Simulation summary

According to HSE, B4AsP3 [P3m1] has a calculated direct band gap of 3.39 eV and a calculated Eg^SOC of 1.55 eV.

At the HSE level, pyroxene-type BiGaO3 shows a calculated direct band gap of 3.18 eV, a D_calc of 7.74 g/cc and an energy relative to competing phases of 15 meV/atom.

At the HSE level, Rb4CaCl6 [R-3c] shows a calculated direct band gap of 6.45 eV.

At the HSE level, KHTeO3 [P2_1/c] shows a calculated direct band gap of 4.48 eV and a calculated Eg^SOC of 3.64 eV.

According to HSE, SrO2 [I4/mmm] has a calculated direct band gap of 4.59 eV, a calculated Eg^SOC of 4.58 eV, a D_calc of 4.73 g/cc and an energy relative to competing phases of 27 meV/atom. Experiment gives SrO2 (I4/mmm) a density of 4.78 g/cm³ (tetragonal, 298 K).

At the HSE level, Sn3BN3 [P63/m] shows a calculated direct band gap of 0.89 eV.

According to HSE, BiAlF6 [R-3] has a calculated direct band gap of 7.07 eV.

According to HSE06+D3, AsP3S6 [Pc] has a calculated direct band gap of 3.01 eV, a calculated Eg^SOC of 2.92 eV, a D_calc of 2.81 g/cc and an energy relative to competing phases of 30 meV/atom.

At the HSE level, Li8Sr3Ca3Si4N12 [P2] shows a calculated direct band gap of 3.42 eV and a calculated Eg^SOC of 3.36 eV.

According to HSE, SiSe2 [P-3m1] has a calculated direct band gap of 1.78 eV and a calculated Eg^SOC of 0.96 eV. As measured, SiSe2 (phase not stated) has a band gap of 2.4 eV.

At the HSE level, Cu2MnGeSe4 [Pmn2_1] shows a calculated direct band gap of 1.40 eV, a D_calc of 5.19 g/cc and an energy relative to competing phases of -7 meV/atom. Experiment gives Cu2MnGeSe4 (Pmn21) a band gap of 1.48 eV and a density of 5.27 g/cm³ (orthorhombic, experimental density).

According to HSE, Ag3TaF8 [C2/c] has a calculated direct band gap of 4.14 eV.

According to HSE, LiMgB15C3N12 [P-3] has a calculated direct band gap of 1.72 eV.

At the HSE level, Ag3Mg4In2AlS10 [C2] shows a calculated direct band gap of 2.45 eV and a calculated Eg^SOC of 2.42 eV.

At the HSE level, Ca3SiO5 [R3m] shows a calculated direct band gap of 5.06 eV.

At the HSE level, Lu2OCl4 [P4_2/n] shows a calculated direct band gap of 6.00 eV.

According to HSE, CaSnO3 [R-3] has a calculated direct band gap of 5.07 eV.

According to HSE, K2Bi(BO3)(CO3) [R-3m] has a calculated direct band gap of 4.62 eV.

At the r²SCAN level, NaY2ScAl2Hf2O12 [I-42d] shows a calculated direct band gap of 4.94 eV.

According to HSE, Ba2Be2O3Te [R32] has a calculated direct band gap of 3.70 eV, a calculated Eg^SOC of 3.27 eV, a D_calc of 4.59 g/cc and an energy relative to competing phases of 0 meV/atom.

At the HSE level, Cu2MgSiS4 [I-4] shows a calculated direct band gap of 3.17 eV, a D_calc of 3.36 g/cc and an energy relative to competing phases of 10 meV/atom. As measured, Cu2MgSiS4 (orthorhombic, Pmn21) has a band gap of 3.2 eV and a density of 3.392 g/cm³ (from X-ray cell).

According to HSE, BeCdGe2As4 [I-4] has a calculated direct band gap of 1.10 eV, a calculated Eg^SOC of 0.90 eV, a D_calc of 5.24 g/cc and an energy relative to competing phases of 41 meV/atom.

At the HSE level, Ge [Cmcm] shows a calculated direct band gap of 0.77 eV.

According to HSE, CuIn2AsSe2 [I-4m2] has a calculated direct band gap of 0.52 eV and a calculated Eg^SOC of 0.43 eV.